Compound & Space group & Case & Functional & Remark & Result & experimental value \\
\hline
rhombohedral Al$_4$CoIrNi$_2$ & R-3m & palladium substitutional on iridium, 1 in every 4 substituted & r2SCAN meta-GGA & - & N(E) within ~0.4 eV of E$_F$ 0.363 states/eV per atom; electron spin polarization in an energy window around E$_F$ -17.68 %; maximum site-projected spin moment 1.278 Bohr magnetons & - \\
cubic Ba$_4$O$_{12}$Sn$_3$Sr & Im-3m & - & vdW-DF-C09 & - & N(E) within ~0.4 eV of E$_F$ 0.755 states/eV per atom & - \\
rhombohedral CSc$_5$ & R-3m & - & DFT-LDA & - & N(E) within ~0.4 eV of E$_F$ 1.369 states/eV per atom & - \\
CaZn4Si3 & P4/mmm & neutral Si interstitial, 32-atom cell & MVS & - & N(E) within ~0.4 eV of E$_F$ 0.183 states/eV per atom & - \\
tetragonal AgLa$_4$Zn$_3$ & P4/mmm & palladium substitutional on silver, 1 in every 4 substituted & DFT (PBEsol) & - & N(E) within ~0.4 eV of E$_F$ 0.948 states/eV per atom & - \\
AuCu4Si & C2/m & neutral Si vacancy, 24-atom cell & r2SCAN meta-GGA & doubtful & N(E) within ~0.4 eV of E$_F$ 0.283 states/eV per atom & - \\
monoclinic Co$_3$Si$_4$ & C2/m & - & HSE06 hybrid DFT & - & N(E) within ~0.4 eV of E$_F$ 0.428 states/eV per atom & - \\
trigonal Co$_2$Fe$_3$Ni$_3$ & P3m1 & - & optB86b-vdW & - & N(E) within ~0.4 eV of E$_F$ 1.333 states/eV per atom; electron spin polarization in an energy window around E$_F$ -22.08 %; maximum site-projected spin moment 2.308 Bohr magnetons & - \\
Y5Co2Si & Fmmm & La substituting for Y (5-fold site), 1 in 20 & HSE06 hybrid DFT & - & N(E) within ~0.4 eV of E$_F$ 0.606 states/eV per atom & - \\
monoclinic LaRh$_9$Sc$_2$ & C2/m & - & HSE06 hybrid DFT & - & N(E) within ~0.4 eV of E$_F$ 0.660 states/eV per atom & - \\
rhombohedral antimony & - & scandium at a substitutional site, 1.85% Sc-doped & DFT (PBEsol) & doubtful: the k-mesh, or the interpolation on it, may be too coarse & N(E) within ~0.4 eV of E$_F$ 0.249 states/eV per atom & - \\
trigonal Al$_5$InP$_4$Sb$_2$ & P3m1 & - & r2SCAN meta-GGA & doubtful: the average over energy may be far from the value at the Fermi level itself, and can even change the other way & N(E) within ~0.4 eV of E$_F$ 0.077 states/eV per atom & - \\
tetragonal Mg$_2$Pd$_3$Y & P4/mmm & calcium substitutional on yttrium, 1 in every 4 substituted & r2SCAN meta-GGA & - & N(E) within ~0.4 eV of E$_F$ 0.386 states/eV per atom & - \\
monoclinic AuNiSn$_3$ & P2$_1$/c & - & HISS & - & N(E) within ~0.4 eV of E$_F$ 0.341 states/eV per atom & - \\
tetragonal CrTa$_2$ & I4/mmm & antimony substitutional on chromium, 1 in every 9 substituted & r2SCAN meta-GGA & - & N(E) within ~0.4 eV of E$_F$ 0.835 states/eV per atom & - \\
trigonal GeHgSe & P3m1 & zinc substitutional on mercury, 1 in every 9 substituted & r2SCAN meta-GGA & - & N(E) within ~0.4 eV of E$_F$ 0.058 states/eV per atom & - \\
W3VS7Se & Pm & neutral V-on-W antisite (next to 4 S and 2 Se), 24-atom cell & rVV10 & - & N(E) within ~0.4 eV of E$_F$ 0.459 states/eV per atom & - \\
orthorhombic Ag$_6$AlCu$_5$ & Amm2 & neutral copper vacancy (next to 4 Ag and 8 Cu), supercell of 36 atoms & DFT-LDA & - & N(E) within ~0.4 eV of E$_F$ 0.309 states/eV per atom & - \\
PbGeSi14C4 & P1 & - & DFT (PBEsol) & doubtful: it relaxed to a cell whose proportions differ from the given one's by over 8% & N(E) within ~0.4 eV of E$_F$ 0.087 states/eV per atom; enthalpy of mixing ΔH$_{mix}$ from the Cm end members GeSi$_7$C$_2$ and PbSi$_7$C$_2$ 0.483 meV per atom & - \\
orthorhombic B$_2$TiW & Pmc2$_1$ & neutral antisite titanium on the tungsten sublattice, supercell of 32 atoms & r2SCAN meta-GGA & - & N(E) within ~0.4 eV of E$_F$ 0.223 states/eV per atom & - \\
SrPt3Si2 & P63/mmc & Au substituting for Pt (7-fold site), 1 in 18 & r2SCAN meta-GGA & doubtful & N(E) within ~0.4 eV of E$_F$ 0.370 states/eV per atom & - \\
tetragonal Mn$_2$AlB$_2$ (manganese aluminum boride) & P4/mbm & - & HSEsol & - & N(E) within ~0.4 eV of E$_F$ 0.150 states/eV per atom; electron spin polarization in an energy window around E$_F$ 18.64 %; maximum site-projected spin moment 0.644 Bohr magnetons & Mn2AlB2 (Cmmm): ordered moment 0.71 μB (for Mn, 1.6 K, neutron powder diffraction) \\
B2 AlPd & Pm-3m & tungsten substitutional on palladium, 1 in every 16 substituted & r²SCAN+D3(BJ)-ATM+SOC & - & N(E) within ~0.4 eV of E$_F$ 0.338 states/eV per atom & - \\
VCl2I & Amm2 & neutral I interstitial, 32-atom cell & rVV10 & - & N(E) within ~0.4 eV of E$_F$ 0.590 states/eV per atom; electron spin polarization in an energy window around E$_F$ 79.39 %; net spin magnetisation per cell 13 Bohr magnetons; maximum site-projected spin moment 1.855 Bohr magnetons & - \\
monoclinic Ag$_6$Mg$_5$Y & P2/m & - & HSE06 hybrid DFT & - & N(E) within ~0.4 eV of E$_F$ 0.296 states/eV per atom & - \\
HfCr3Ge2 & P63/mmc & neutral Cr vacancy (7-fold site), 36-atom cell & r2SCAN meta-GGA & doubtful & N(E) within ~0.4 eV of E$_F$ 0.432 states/eV per atom; electron spin polarization in an energy window around E$_F$ -49.32 %; net spin magnetisation per cell 11.96 Bohr magnetons; maximum site-projected spin moment 2.958 Bohr magnetons & - \\
hexagonal Ca$_2$HfIr$_3$ & P6$_3$/mmc & - & vdW-DF-C09 & - & N(E) within ~0.4 eV of E$_F$ 0.647 states/eV per atom & - \\
orthorhombic NbPt$_2$ & Immm & sodium substitutional on niobium, 1 in every 9 substituted & DFT (PBEsol) & - & N(E) within ~0.4 eV of E$_F$ 0.593 states/eV per atom & - \\
rhombohedral MoNb$_3$TaW$_3$ & R3m & neutral niobium vacancy (next to 3 Mo, 6 Nb, 1 Ta and 4 W), supercell of 32 atoms & DFT (PBEsol) & - & N(E) within ~0.4 eV of E$_F$ 0.757 states/eV per atom & - \\
Fe2Ni7 & P-31m & - & HSE06 hybrid DFT & - & N(E) within ~0.4 eV of E$_F$ 0.243 states/eV per atom; electron spin polarization in an energy window around E$_F$ -10.76 %; maximum site-projected spin moment 3.334 Bohr magnetons & - \\
NbMo3S2Se6 & P3m1 & neutral S vacancy (site 1 of 2), 36-atom cell & rev-vdW-DF2 & - & N(E) within ~0.4 eV of E$_F$ 0.314 states/eV per atom & - \\
rhombohedral GaIn$_8$Mg$_6$ & R-3 & - & rVV10 & - & N(E) within ~0.4 eV of E$_F$ 0.405 states/eV per atom & - \\